First-principles data

compound; space group; case; method; result; lab value
Rh2CuAl3 intermetallic; P4/mmm; -; DFT-PBEsol; "C33 246.2 GPa; C44 114.3 GPa; isotropic Poisson ratio (VRH) 0.282; longitudinal sound velocity v_l (polycrystalline) 6.390 km s⁻¹; v_t (polycrystal) 3.521 km s⁻¹; θ_D from the mean sound velocity 496.0 K"; -
sodium thorium arsenide (Na2ThAs2); P-3m1; in the unit cell of Na2ThP2; hybrid DFT (HSE06); "C33 91.41 GPa; C44 30.93 GPa; isotropic Poisson ratio (VRH) 0.289; longitudinal sound velocity v_l (polycrystalline) 4.341 km s⁻¹; v_t (polycrystal) 2.365 km s⁻¹; θ_D from the mean sound velocity 270.6 K"; -
zirconium platinum palladium silicide (Zr2PtPd3Si4); P-4m2; -; DFT-PBEsol; "C33 232.6 GPa; C44 50.13 GPa; isotropic Poisson ratio (VRH) 0.369; longitudinal sound velocity v_l (polycrystalline) 5.319 km s⁻¹; v_t (polycrystal) 2.426 km s⁻¹; θ_D from the mean sound velocity 324.6 K"; -
Cd4MnS4Se; I-4; spins ferromagnetic; DFT-PBEsol; "C33 73.25 GPa; C44 24.42 GPa; max. atomic spin moment m_s 4.072 Bohr magnetons; isotropic Poisson ratio (VRH) 0.374; longitudinal sound velocity v_l (polycrystalline) 4.144 km s⁻¹; v_t (polycrystal) 1.858 km s⁻¹"; -
barium nickel zinc silicide (Ba2NiZn3Si2); P3m1; -; DFT-PBEsol; "C33 67.18 GPa; C44 20.68 GPa; isotropic Poisson ratio (VRH) 0.304; longitudinal sound velocity v_l (polycrystalline) 3.972 km s⁻¹; v_t (polycrystal) 2.109 km s⁻¹; θ_D from the mean sound velocity 250.9 K"; -
LaNbB4; P6/mmm; -; DFT-PBEsol; "C33 407.6 GPa; C44 203.2 GPa; isotropic Poisson ratio (VRH) 0.129; longitudinal sound velocity v_l (polycrystalline) 8.287 km s⁻¹; v_t (polycrystal) 5.411 km s⁻¹; θ_D from the mean sound velocity 795.1 K"; -
Hg2SiTe4; I-42m; -; hybrid DFT (HSE06); "C33 35.06 GPa; C44 20.32 GPa; isotropic Poisson ratio (VRH) 0.268; longitudinal sound velocity v_l (polycrystalline) 2.591 km s⁻¹; v_t (polycrystal) 1.458 km s⁻¹; θ_D from the mean sound velocity 148.2 K"; -
SrGeH6; R-3m; -; SOGGA; "C33 157.2 GPa; C44 8.55 GPa; isotropic Poisson ratio (VRH) 0.284; longitudinal sound velocity v_l (polycrystalline) 4.605 km s⁻¹; v_t (polycrystal) 2.530 km s⁻¹; θ_D from the mean sound velocity 391.8 K"; -
indium scandium nitride (InSc3N4); R3m; -; DFT (r2SCAN); "C33 241.5 GPa; C44 40.61 GPa; isotropic Poisson ratio (VRH) 0.350; longitudinal sound velocity v_l (polycrystalline) 7.027 km s⁻¹; v_t (polycrystal) 3.374 km s⁻¹; θ_D from the mean sound velocity 459.8 K"; -
Ba2CaS3; P-3m1; -; WC; "C33 82.37 GPa; C44 38.80 GPa; isotropic Poisson ratio (VRH) 0.260; longitudinal sound velocity v_l (polycrystalline) 4.724 km s⁻¹; v_t (polycrystal) 2.692 km s⁻¹; θ_D from the mean sound velocity 291.2 K"; -
ScNi3Ga2 intermetallic; P6_3/mmc; -; hybrid DFT (HSE06); "C33 208.4 GPa; C44 70.88 GPa; isotropic Poisson ratio (VRH) 0.282; longitudinal sound velocity v_l (polycrystalline) 5.703 km s⁻¹; v_t (polycrystal) 3.142 km s⁻¹; θ_D from the mean sound velocity 438.1 K"; -
Ni2Al3 intermetallic; P-3m1; in the unit cell of Rh2Al3; DFT (r2SCAN); "C33 185.0 GPa; C44 74.71 GPa; isotropic Poisson ratio (VRH) 0.158; longitudinal sound velocity v_l (polycrystalline) 6.433 km s⁻¹; v_t (polycrystal) 4.101 km s⁻¹; θ_D from the mean sound velocity 541.0 K"; -
strontium metatantalate; P4/mmm; -; DFT-PBEsol; "C33 440.4 GPa; C44 56.22 GPa; isotropic Poisson ratio (VRH) 0.300; longitudinal sound velocity v_l (polycrystalline) 6.825 km s⁻¹; v_t (polycrystal) 3.645 km s⁻¹; θ_D from the mean sound velocity 506.8 K"; -
zirconium copper phosphide (Zr6CuP2); P-62m; -; DFT (r2SCAN); "C33 200.7 GPa; C44 83.38 GPa; isotropic Poisson ratio (VRH) 0.273; longitudinal sound velocity v_l (polycrystalline) 5.866 km s⁻¹; v_t (polycrystal) 3.279 km s⁻¹; θ_D from the mean sound velocity 407.8 K"; -
SrCd3Al2; P6/mmm; on the lattice of SrAg3Al2; DFT (r2SCAN); "C33 176.8 GPa; C44 41.15 GPa; isotropic Poisson ratio (VRH) 0.293; longitudinal sound velocity v_l (polycrystalline) 4.765 km s⁻¹; v_t (polycrystal) 2.579 km s⁻¹; θ_D from the mean sound velocity 312.3 K"; -
Mn2Fe5Al; I4/mmm; -; DFT-PBEsol; "C33 236.9 GPa; C44 178.1 GPa; max. atomic spin moment m_s 2.449 Bohr magnetons; isotropic Poisson ratio (VRH) 0.324; longitudinal sound velocity v_l (polycrystalline) 6.380 km s⁻¹; v_t (polycrystal) 3.259 km s⁻¹"; -
Nb2Co3Cu; R-3m; -; DFT (r2SCAN); "C33 401.6 GPa; C44 89.50 GPa; isotropic Poisson ratio (VRH) 0.300; longitudinal sound velocity v_l (polycrystalline) 6.415 km s⁻¹; v_t (polycrystal) 3.428 km s⁻¹; θ_D from the mean sound velocity 489.1 K"; -
tantalum platinum silicide (TaPtSi); P-62m; -; DFT (r2SCAN); "C33 344.6 GPa; C44 131.2 GPa; isotropic Poisson ratio (VRH) 0.293; longitudinal sound velocity v_l (polycrystalline) 5.154 km s⁻¹; v_t (polycrystal) 2.787 km s⁻¹; θ_D from the mean sound velocity 374.1 K"; TaPtSi (Pnma): Debye temperature = 318 K (polycrystal, calorimetric, low-temperature specific heat)
IrPtNi2Al4 intermetallic; R-3m; -; DFT-PBEsol; "C33 332.4 GPa; C44 50.87 GPa; isotropic Poisson ratio (VRH) 0.366; longitudinal sound velocity v_l (polycrystalline) 5.258 km s⁻¹; v_t (polycrystal) 2.420 km s⁻¹; θ_D from the mean sound velocity 345.7 K"; -
copper scandium sulfide (CuScS2); I-42d; -; DFT-PBEsol; "C33 97.86 GPa; C44 14.72 GPa; isotropic Poisson ratio (VRH) 0.431; longitudinal sound velocity v_l (polycrystalline) 5.151 km s⁻¹; v_t (polycrystal) 1.799 km s⁻¹; θ_D from the mean sound velocity 223.2 K"; -
NiAs-type magnesium selenide; -; -; DFT (r2SCAN); "C33 150.4 GPa; C44 30.23 GPa; isotropic Poisson ratio (VRH) 0.262; longitudinal sound velocity v_l (polycrystalline) 5.287 km s⁻¹; v_t (polycrystal) 3.003 km s⁻¹; θ_D from the mean sound velocity 362.8 K"; -
Sc4PtNi2Sn intermetallic; R-3m; -; DFT-PBEsol; "C33 177.3 GPa; C44 30.99 GPa; isotropic Poisson ratio (VRH) 0.371; longitudinal sound velocity v_l (polycrystalline) 4.657 km s⁻¹; v_t (polycrystal) 2.110 km s⁻¹; θ_D from the mean sound velocity 273.1 K"; -
Hf2Sn intermetallic; P6_3/mmc; -; hybrid DFT (HSE06); "C33 254.3 GPa; C44 52.87 GPa; isotropic Poisson ratio (VRH) 0.276; longitudinal sound velocity v_l (polycrystalline) 4.072 km s⁻¹; v_t (polycrystal) 2.265 km s⁻¹; θ_D from the mean sound velocity 270.4 K"; -
molybdenum tungsten boride (MoWB); P4/mbm; -; hybrid DFT (HSE06); "C33 558.9 GPa; C44 170.8 GPa; isotropic Poisson ratio (VRH) 0.281; longitudinal sound velocity v_l (polycrystalline) 6.553 km s⁻¹; v_t (polycrystal) 3.618 km s⁻¹; θ_D from the mean sound velocity 523.1 K"; -